First-principles data

Within PBE+D3(BJ), In5PAs4 in R3m is found to have a computed electronic band gap of 0.00 eV. Within HSE06, Sr3NBi in Pm-3m is found to have a computed electronic band gap of 0.90 eV. When it is measured, the optical gap is 0.89 eV (at an unstated temperature, by diffuse reflectance, on a powder). TiSnS4 in P3m1 (biaxially strained by +2% in the (0001) plane, cell otherwise fixed) was studied in GW (G0W0@PBE), where its computed electronic band gap equals 1.33 eV. GaPSe3 in R-3 was studied in HSE06, where its computed electronic band gap equals 0.00 eV. Within HSE06, Sn3STe2 in P-3m1 (P-3m1 order with 33% unlike pairs) (remark: doubtful: the step to a band edge, which was taken from another method's bands, may not hold here) is found to have a computed electronic band gap of 0.15 eV. CaTiFe4 in F-43m (on the lattice of CaZrFe4) was studied in PBEsol (remark: doubtful), where its computed electronic band gap equals 0.00 eV. GaYAs2 in P3m1 (keeping the GaYSb2 lattice) was studied in LDA, where its computed electronic band gap equals 0.00 eV. Within GW (G0W0@PBE), GaN in P-6m2 is found to have a computed electronic band gap of 2.25 eV. In experiments on GaN (P63mc), the band gap is 3.4 eV (bulk). Within LDA, MgZnO2 in P3m1 is found to have a computed electronic band gap of 1.94 eV. Experiment gives Mg0.5Zn0.5O (alloy) a band gap of 4.5 eV (film, metastable solid solution). Within GW (G0W0@PBE), galena (PbS) in Fm-3m is found to have a computed electronic band gap of 0.74 eV. When it is measured, the band gap is 0.4 eV (galena). TeSe5 in P1 was studied in PBEsol, where its computed electronic band gap equals 0.23 eV. Within PBE, GaBAs2 in R3m (+2% biaxial strain in the (10-10) plane) is found to have a computed electronic band gap of 0.00 eV.